Task: estimate the r²SCAN+rVV10+SOC result for In2RhZn (P4/mmm, no. 123).
Answer: volume 17 Å³ per atom

Task: estimate the optB88-vdW result for AsCa4Cd (P4/mmm, no. 123).
Answer: volume 32 Å³ per atom

Q: What does GGA-PBEsol give for Cu2LuO2ScTe2 (P4mm, no. 99)?
A: The volume is 17 Å³ per atom.

Task: estimate the GGA-PBEsol result for Ti3In (Pmmn).
Answer: volume 18 Å³ per atom

Q: What does r²SCAN give for CaMg2S3 (C2/m, no. 12)?
A: The volume is 19 Å³ per atom.

Task: estimate the HSE result for SnSiO4 (I-4) (-3.6% uniaxial strain along [100]).
Answer: volume 18 Å³ per atom

Q: What does DFT-LDA give for Cs2N2Se (R-3m, no. 166)?
A: The volume is 27 Å³ per atom.

Task: estimate the GGA-PBEsol result for As2Ta (C2/m, no. 12).
Answer: volume 18 Å³ per atom

Task: estimate the HSE06+D3(BJ) result for Cl4NaOTa (C2, no. 5).
Answer: volume 22 Å³ per atom

Task: estimate the HISS result for CuFePd2 (P4/mmm, no. 123) ([001] axis strained uniaxially by -1.5%) (remark: doubtful: it relaxed to a cell whose proportions differ from the given one's by over 8%).
Answer: volume 14 Å³ per atom

As measured, unstrained O2Ru (P42/mnm) has a volume of 10.45 Å³/atom (diffraction).
Q: What does DFT-LDA give for rutile O2Ru (+1% (110) biaxial strain)?
A: The volume is 10 Å³ per atom.

Task: estimate the PET-MAD-S 1.6 (machine-learned potential) result for YZrZnCd (I4/mmm).
Answer: volume 22 Å³ per atom

Task: estimate the HSE result for CaGeLa2N (P4/mmm, no. 123).
Answer: volume 24 Å³ per atom

Task: estimate the r²SCAN result for B4InN3P2 (Cm, no. 8).
Answer: volume 10 Å³ per atom

Task: estimate the HSE result for F6PbPd (R-3, no. 148) (+2% (0001) biaxial strain) (remark: doubtful: it relaxed to a cell whose proportions differ from the given one's by over 8%).
Answer: volume 19 Å³ per atom

Task: estimate the PET-OMAD-S (machine-learned potential) result for Hf2Zr4Ga3N3 (P1).
Answer: volume 16 Å³ per atom